crystal	symmetry	system	theory	remark	result	observed
HfNbC2	P4/mmm	-1.6% biaxial strain in the (100) plane	DFT (r2SCAN)	-	theoretical electronic band gap 0.00 eV	-
Sc$_{5}$AlN$_{6}$	C2/m, No. 12	+0.5% [100] uniaxial strain	DFT (PBE)	-	longest Sc–neighbour distance in the first coordination sphere 2.317 Å; mean transverse strain ε$_{trans}$ -0.107 %	-
ZrTaNb$_{2}$N$_{4}$	P3m1, No. 156	+2.4% (0001) biaxial strain	DFT (r2SCAN)	-	out-of-plane strain normal to (0001) -1.149 %	-
Ti$_{3}$AlN	Pm$\bar{3}$m, No. 221	+3% [110] uniaxial strain	DFT (PBE)	-	lowest zone-center optical phonon frequency (negative if imaginary) 125.6 cm^-1	-
AlTaO$_{4}$	Cm, No. 8	Cm ordered phase, 50% dissimilar pairs	DFT (PBE)	-	volume 13.1 Å^3/atom	AlTaO4 (C2/m): volume 11.73 Å³/atom (diffraction)
SnWO$_{5}$	Amm2, No. 38	-	DFT (r2SCAN)	doubtful: the gap is so narrow that the bands may be inverted	directionally averaged hole effective mass (harmonic mean) 2.242 m₀	-
Mo$_{2}$S$_{2}$SeTe	P3m1, No. 156	-2% [11$\bar{2}$0] uniaxial strain	PBE+D3(BJ)	-	theoretical direct gap E$_{g}$,dir 0.614 eV	-
CrAsS4	-	sheet, +0.75% biaxial strain in its plane	DFT (PBE)	not the ground state	ionization potential 5.68 eV	-
InGaAlSb$_{3}$	P3m1, No. 156	-	DFT (PBE)	-	unit cell dimension a 4.503 Å; length of lattice vector c 11.02 Å; volumetric mass density 4.952 g/cm³; avg. NN distance r$_{NN}$ 2.720 Å; d$_{min}$(Al–first shell) 2.701 Å; longest Al–neighbour distance in the first coordination sphere 2.734 Å	-
InGaP2	P3m1	-	GW (G₀W₀@PBE)	-	theoretical electronic band gap 1.39 eV	Ga0.5In0.5P (alloy, F-43m): band gap 1.98 eV
Al$_{3}$Ga$_{3}$N$_{4}$As$_{2}$	Amm2, No. 38	20 GPa	DFT (PBE)	-	volume 13.0 Å^3/atom	-
CoRh$_{2}$O$_{4}$	Fd$\bar{3}$m, No. 227	4 GPa	DFT (PBE)	-	net spin moment 0.43 μB per atom	-
CdHgSe$_{2}$	R3m, No. 160	under biaxial strain of -3% in the (0001) plane, other dimensions fixed	HSEsol	-	theoretical electronic band gap 0.50 eV	-
MoFeNi2P2	Amm2	-	DFT (PBEsol)	-	formation enthalpy -0.60 eV atom⁻¹	-
Na$_{4}$FeO$_{3}$	Cc, No. 9	-1% [001] uniaxial strain	revTPSS	-	net spin moment 0.50 μB per atom	-
FePtPdNi	P2/m, No. 10	-	DFT (PBEsol)	-	formation enthalpy -0.09 eV atom⁻¹	-
Ge$_{3}$Si$_{5}$	Amm2, No. 38	+4.5% (001) biaxial strain	LAK	-	strain energy 43.63 meV atom⁻¹; mean in-plane normal stress in the tension-positive convention 6.725 GPa	-
Si$_{2}$CGe	P$\bar{4}$m2, No. 115	under uniaxial strain of +2% in the [110] direction, other dimensions fixed	DFT (r2SCAN)	-	theoretical electronic band gap 0.00 eV	-
Cr2AlNbSe6	No. 146	+1.5% (0001) biaxial strain	DFT (PBE)	-	net spin moment 0.41 μB per atom	-
Ti$_{3}$WAl$_{8}$	Amm2, No. 38	-	DFT (PBEsol)	-	density of electronic states g(E) within roughly 0.4 eV on either side of the Fermi level 0.527 states/eV per atom	-
Ti$_{2}$CN	P4/mmm, No. 123	8 GPa	DFT (PBEsol)	-	lowest zone-center optical phonon frequency (negative if imaginary) 306.5 cm^-1	-
InGa$_{2}$N$_{3}$	I$\bar{4}$m2, No. 119	+1% [001] uniaxial strain	GFN1-xTB (tight binding)	-	strain energy 0.354 meV atom⁻¹; uniaxial stress σ (positive in tension) 0.795 GPa	-
baddeleyite-type HfO$_{2}$	-	+2.4% (001) biaxial strain	HSE06@PBE	-	theoretical direct gap E$_{g}$,dir 5.896 eV	unstrained HfO2 (monoclinic, P21/c): smallest direct gap 5.61 eV (powder, 300 K, diffuse reflectance)
GdFe$_{4}$Al$_{8}$	I4/mmm, No. 139	-	PBE+U	-	density of electronic states g(E) within roughly 0.4 eV on either side of the Fermi level 0.563 states/eV per atom; spin polarisation of the electronic states near the Fermi level -30.21 %; largest atomic spin magnetic moment 6.871 Bohr magnetons	-
SnSi7C8	R3m	-1.5% uniaxial strain along [0001]	DFT (PBE)	-	theoretical direct gap E$_{g}$,dir 1.892 eV	-
Mg$_{3}$Na$_{2}$P$_{2}$S	P4/mmm, No. 123	-1.6% (001) biaxial strain	SevenNet-0 (machine-learned potential)	-	volume 18.9 Å^3/atom	-
beta-Sn3N4	P63/m	-	revPBE+D3(BJ)	without LO-TO splitting	highest-frequency Γ mode without LO–TO splitting 756 cm^-1	-
MgCdIn4Te8	F-43m	-	rSCAN	doubtful: it includes the strain energy of another functional's geometry	formation enthalpy -0.47 eV atom⁻¹	-
Nb$_{3}$V$_{3}$Fe$_{5}$Zn	R3m, No. 160	-	DFT (PBE)	-	volume 13.7 Å^3/atom	-
In$_{2}$GaAl$_{2}$P$_{5}$	Cm, No. 8	-	MACE-MPA-0 (machine-learned potential)	-	volume 23.0 Å^3/atom	-
B2 NiMn	Pm-3m	-	DFT-LDA	-	density of electronic states g(E) within roughly 0.2 eV on either side of the Fermi level 0.914 states/eV per atom; Fermi-surface average of v$_{F}$ 3.226 10⁵ m/s; spin polarisation of the electronic states near the Fermi level -45.29 %; largest atomic spin magnetic moment 3.182 Bohr magnetons	-
PtAuNi$_{2}$Si$_{4}$	Pm, No. 6	-	PW91	-	density of electronic states g(E) within roughly 0.2 eV on either side of the Fermi level 0.384 states/eV per atom	-